Simulation summary

Compound	Space group	Case	Theory	Result	lab value
B2 NiMn	-	-	RPBE	near-Fermi-level density of states (DOS, window half-width ≈ 0.2 eV) 0.745 states/eV per atom; average vF 3.296 10⁵ m/s; spin polarization around the Fermi energy -61.14 %; maximum local spin moment 3.552 Bohr magnetons	-
cubic ordered InSb0.25As0.75	#215	biaxial ε∥ = +2%, (001) plane	MACE-MPA-0 (machine-learned potential)	energy relative to the unstrained structure 3.676 meV/atom; mean in-plane normal stress in the tension-positive convention 0.934 GPa	-
monoclinic ordered SnS0.25Se0.75	#6	-	rev-vdW-DF2	cell volume per atom 26.7 Å³/atom	-
TaCu	C2/m	+2% biaxial strain in the (010) plane, other dimensions held	GGA-PBE	average nearest-neighbour interatomic distance 2.558 Å; smallest first-neighbour distance of copper 2.420 Å; longest Cu–neighbour distance in the first coordination sphere 3.253 Å	-
cubic SrTiO3	Pm-3m	+0.8% biaxial strain in the (001) plane	PBE+U	computed minimum direct band gap 2.567 eV	unstrained SrTiO3 (cubic perovskite, Pm-3m): smallest direct gap 3.75 eV
monoclinic TaVO4	#14	-	RPBE	near-Fermi-level density of states (DOS, window half-width ≈ 0.4 eV) 0.362 states/eV per atom; spin polarization around the Fermi energy 99.37 %; maximum local spin moment 1.853 Bohr magnetons	-
trigonal ordered Si0.5Ge0.25Sn0.25	#156	-	GGA-PBE	cell volume per atom 25.0 Å³/atom	-
InGaAl2O6	R3	-	GGA-PBEsol	electron effective mass m* 0.30 m_e	-
hexagonal Ti3Co3Ge2Si	#189	-	GGA-PBEsol	D(EF) 0.924 states/eV per atom; spin polarization around the Fermi energy -3.72 %; maximum local spin moment 0.090 Bohr magnetons	-
trigonal Co2Cu	#164	-	MS2	magnetic moment per atom 1.14 μ_B/atom	-
tetragonal sodium iron arsenide (NaFeAs)	#129	biaxial ε∥ = -2%, (001) plane	GGA-PBE	cell volume per atom 17.8 Å³/atom	-
gallium arsenide (GaAs)	-	biaxial ε∥ = +0.75%, (110) plane	PBEsol+D3(BJ)	cell volume per atom 22.3 Å³/atom	unstrained GaAs (F-43m): volume 22.59 Å³/atom (diffraction)